Calculated properties

- F<sub>4</sub>MgZn(100) surface in Cmmm, orthorhombic, film 9.7 angstroms in thickness: PET-MAD-S 1.6 (machine-learned potential) γ<sub>surf</sub> 0.65 J/m^2
- As<sub>4</sub>Sr<sub>3</sub>(010) surface in Fdd2, orthorhombic, film 4.4 angstroms in thickness: DFT (PBEsol) mean nearest-neighbour (NN) spacing 2.755 Å, slab thickness between the outermost nuclei 2.720 Å, separation of the closest pair of atoms 2.508 Å
- Al<sub>2</sub>As<sub>2</sub>Ga<sub>3</sub>Sb<sub>3</sub> in Cm, monoclinic, neutral Sb<sub>Al</sub> defect (next to 4 Sb), 30-atom supercell, elemental reference states: DFT (r2SCAN) defect formation energy 2.23 eV
- GeN<sub>8</sub>Si<sub>5</sub> in R-3m, rhombohedral, neutral H<sub>i</sub> defect, 28-atom supercell: DFT (PBE) computed widest DOS gap near the Fermi level E<sub>F</sub> 2.022 eV, computed electronic gap between occupied and empty levels 0.000 eV
- Hf2SnSiO8 in P-1: MACE-MPA-0 (machine-learned potential) G<sub>Hill</sub> 93.22 GPa, Hill Young's modulus E<sub>H</sub> 246.4 GPa, highest phonon frequency at q = 0 for the cell used in the calculation 770.2 1/cm, VRH Poisson's ratio 0.322, v<sub>L</sub> (polycrystal) 6.512 km s⁻¹, transverse acoustic velocity v<sub>T</sub> in polycrystalline form 3.339 km s⁻¹
- O<sub>2</sub>PbSn in P4mm, tetragonal: HSE06@PBE computed direct gap E<sub>g</sub>,dir 2.497 eV
- Na<sub>2</sub>S<sub>3</sub>Zn<sub>2</sub> in P2<sub>1</sub>/c, monoclinic: DFT (PBEsol) cell length a 6.881 Å, length of lattice vector b 7.053 Å, c 6.911 Å, mass density 3.077 g/cm³, mean nearest-neighbour (NN) spacing 2.431 Å, conventional unit-cell parameter β 118.6 degrees
- MgSn3O4 in I4mm: rev-vdW-DF2 softest optical mode frequency at q = 0 (negative if unstable) 88.86 1/cm
- Ge<sub>2</sub>Si<sub>3</sub> in Cm, monoclinic, neutral V<sub>Si</sub> defect (next to 1 Ge and 3 Si), silicon-rich, 30 atoms/cell: DFT (LDA) (remark: doubtful: it includes the strain energy of another functional's geometry) defect formation energy 3.03 eV
- L1₁-ordered CuPt(10-10) surface, film 3.9 angstroms in thickness: DFT (PBE) DOS within ~0.2 eV of E<sub>F</sub> 0.878 states/eV per atom
- AlO<sub>14</sub>Sc<sub>2</sub>Si<sub>4</sub>Y in C2, monoclinic: DFT (r2SCAN) mean atomic volume 11.4 Å^3/atom
- AuCuSn<sub>2</sub>(11-20) surface in P-3m1, trigonal, film 6.5 angstroms in thickness: DFT (LDA) (remark: doubtful: it includes the strain energy of another functional's geometry) γ<sub>surf</sub> 1.14 J/m^2
- Co<sub>2</sub>HfSi<sub>2</sub>W(010) surface in Pmc2<sub>1</sub>, orthorhombic, film 21.2 angstroms in thickness: DFT (LDA) DOS within ~0.2 eV of E<sub>F</sub> 0.613 states/eV per atom
- TaSiC2 in P63mc: DFT (r2SCAN) DOS within ~0.4 eV of E<sub>F</sub> 0.322 states/eV per atom
- wurtzite CdSe, Sb<sub>Se</sub> defect, Sb doping level: 25%: DFT (r2SCAN) cell length a 4.309 Å, c 7.456 Å, mean dopant-site bond length (CN = 4) 2.827 Å, relative change in mean atomic volume 3.542 %
- FeB4 in Pnnm, (010) surface, 13.2 Å film: DFT (LDA) computed energy gap 0.00 eV; vs measured: bulk FeB4 (Pnnm): band gap 0 eV (a metal, no gap)